First-principles data

Fe2CaN3 (Cmc21, orthorhombic) by DFT (r2SCAN) -> volume 12.5 Å3/atom
LuYSc2O6 (Pmn21) by DFT (r2SCAN) -> volume 12.1 Å3/atom
Al2O3 (aluminum oxide) (C2/m, monoclinic) by r²SCAN+U -> volume 9.2 Å3/atom [observed: Al2O3 (R-3c): volume = 8.49 Å³/atom (diffraction)]
Co2SnSe4 (P-42m) by DFT (r2SCAN) -> volume 24.6 Å3/atom
SbF5 (antimony pentafluoride) (P-1, triclinic) by r²SCAN+D4 -> volume 14.0 Å3/atom
CaPbF6 (calcium hexafluoroplumbate) (Fm-3m, cubic) by DFT (r2SCAN) -> volume 20.0 Å3/atom
TiCrSe2 (P-3m1, trigonal) by DFT (r2SCAN) -> volume 18.4 Å3/atom
InBa2BSe5 (Pmc21, orthorhombic) by DFT-PBE -> volume 30.9 Å3/atom
BaHfB2O6 (R-3c, rhombohedral) by hybrid DFT (HSE06) -> volume 13.1 Å3/atom [observed: BaHfB2O6 (R3c): volume = 13.00 Å³/atom (295 K, diffraction)]
Zr2V3Fe (P63/mmc) by DFT (r2SCAN) -> volume 16.2 Å3/atom
MnCrF5 (C2/c) by DFT-PBE -> volume 13.3 Å3/atom [observed: volume = 13.26 Å³/atom (diffraction)]
RuLa3 (Pnma, orthorhombic) by DFT (r2SCAN) -> volume 31.1 Å3/atom
Ti3PbH3 (Pm-3n) by DFT (r2SCAN) -> volume 11.3 Å3/atom
HgB2C8N8 (P-3m1) by r²SCAN+rVV10 -> volume 16.3 Å3/atom
Al2FeRbF9 (Cmmm, orthorhombic) by DFT (r2SCAN) -> volume 12.9 Å3/atom
NiSrF6 (R-3, rhombohedral) by r²SCAN+U -> volume 13.4 Å3/atom [observed: NiSrF6 (R-3m): volume = 12.02 Å³/atom (diffraction)]